Calculated properties

SrRuO3 [Cmcm, orthorhombic] was studied in DFT-LDA, where its atomic volume equals 11.6 Å³/atom. Experiment gives SrRuO3 (Pnma) a volume of 12.08 Å³/atom (diffraction).
Within DFT (PBEsol), Hf2Au3Ga3 [Amm2, orthorhombic] is found to have an enthalpy of formation of -0.43 eV/atom.
Within PBE+D3(BJ), CdCl2-type NiCl2 is found to have an atomic volume of 19.5 Å³/atom. When NiCl2 (R-3m) is measured, the volume is 20.31 Å³/atom (diffraction).
Within PET-MAD-S 1.6 (machine-learned potential), HfSiO4 [P2] is found to have an atomic volume of 16.5 Å³/atom. Measurements on HfSiO4 (I41/amd) find a volume of 10.73 Å³/atom (diffraction).
Within PBE+D3(BJ), ordered In0.5Al0.5Sb [P3m1, trigonal] is found to have a single-crystal elastic constant C33 of 97.89 GPa, a single-crystal elastic constant C44 of 19.01 GPa, a Poisson's ratio (Voigt–Reuss–Hill average) of 0.284, an estimated Vickers hardness (empirical correlation) of 3.590 GPa, a longitudinal sound velocity vl (polycrystalline) of 3.979 km/s and a polycrystalline transverse sound velocity of 2.186 km/s.
Within DFT (PBE), WZrSTe3 [P3m1, trigonal] (remark: doubtful: it includes the strain energy of another functional's geometry) is found to have an enthalpy of formation of -0.53 eV/atom.
SnCd2F6 [Cmcm, orthorhombic] was studied in r²SCAN0 (remark: doubtful: it includes the strain energy of another functional's geometry), where its energy per atom referenced to the I4/mmm atomic arrangement equals -1.493 meV per atom.
ordered GeZr0.5Ti0.5O3 [Pmm2, orthorhombic] was studied in DFT (PBE), where its density equals 4.539 g cm⁻³, its mean nearest-neighbor separation equals 1.960 Å, its length of lattice vector a equals 3.887 Å, its b-axis length equals 7.705 Å, its c equals 4.646 Å and its mean Ge-site bond distance (CN = 4) equals 2.251 Å.
ordered AlP0.5As0.5 [R3m, rhombohedral] (uniaxial strain ε = -0.75% along [11-20]) was studied in DFT (PBE), where its ⟨ε⊥⟩ equals 0.183 %.
CsMnI3 [P63/mmc] was studied in DFT (PBEsol), where its theoretical Eg (direct) equals 1.810 eV.
Within PET-OMat-S (machine-learned potential), ordered Si0.3125Ge0.6875 [P3m1, trigonal] is found to have an atomic volume of 22.6 Å³/atom.
Within HSE06@PBE, rock-salt SrSe [Fm-3m, cubic] is found to have a theoretical Eg of 3.16 eV. Experimentally, it has a band gap of 3.81 eV (NaCl type, single crystal, 2 K, indirect, X conduction band to Gamma valence band).
Ti2Ru3Al3 [P-4m2, tetragonal] was studied in DFT (PBE), where its length of lattice vector a equals 3.788 Å, its c equals 8.155 Å, its density equals 6.809 g cm⁻³, its mean nearest-neighbor separation equals 2.667 Å, its minimum first-shell distance around Ti equals 2.650 Å and its first-shell Ti bond distance (max.) equals 2.921 Å.
WMo2N3 [Cmc21, orthorhombic] (external pressure of 10 GPa) was studied in DFT (r2SCAN), where its atomic volume equals 9.8 Å³/atom.
Sb2Ti2O7 [Fd-3m] was studied in DFT (r2SCAN), where its electron effective mass equals 0.74 m_0.
ordered CdS0.25Te0.75 [Pm, monoclinic] was studied in DFT (PBE) (remark: without LO-TO splitting), where its highest phonon wavenumber at q = 0 (without LO–TO splitting) equals 233 cm-1.